First-principles data

* scandium tantalate [I-4m2]: PBEsol lowest optical phonon at the zone centre (negative if imaginary) 104.8 cm⁻¹, mean electronic relative permittivity 4.757, mean lattice thermal conductivity at 300 K 11.84 W/(m K), lattice thermal conductivity across the c axis at 300 K 15.55 W/(m K), lattice thermal conductivity along the c axis at 300 K 4.424 W/(m K), mean lattice thermal conductivity at 300 K with a single isotope of each element 11.84 W/(m K)
* La2Cu [R-3m]: PBEsol (remark: without LO-TO splitting) top optical phonon 137 cm⁻¹
* Zr6AuSn [Pm-3]: LDA density of states within about 0.4 eV of the Fermi level 0.882 states/eV per atom
* ordered Cd0.25Zn0.75Se0.5Te0.5 [R3m], +2.25% uniaxial strain along [11-20]: r²SCAN+D3(BJ) volume 26.9 Å³ per atom
* InGa3PSbAs2 [Pmm2]: r2SCAN hole mass (harmonic mean over directions) 0.100 m_e, highest zone-centre vibration of the computed cell 350.9 cm⁻¹, energy of mixing from InGa3PAs3 and InGa3PSb3 in the Pmm2 structure 3.119 meV/atom
* orthorhombic tungsten diphosphide, +2% biaxial strain in the (001) plane, other dimensions held: WC density of states within about 0.2 eV of the Fermi level 0.200 states/eV per atom
* KLa2NbO6 [C2/m]: HSEsol calculated band gap 5.24 eV
* silicon carbide [P3m1]: LDA (remark: without LO-TO splitting) top optical phonon 932 cm⁻¹ [experimental value: SiC (3C (zinc blende), F-43m): highest zone-centre phonon = 797.5 cm⁻¹ (292 K, FTIR reflectance)]